Simulation summary

In the lab, Ba3V2O8 (R-3m) shows a volume of 15.88 Å³/atom (diffraction). optB86b-vdW predicts that Ba3V2O8 (R-3m) has a volume of 15.7 Å³ per atom.
vdW-DF3-opt2 gives tetragonal CoLaGe$_{3}$ (#107) a longitudinal sound speed of 4.84 km/s, a shear wave velocity of 2.75 km/s and a θ$_{D}$ of 343 K.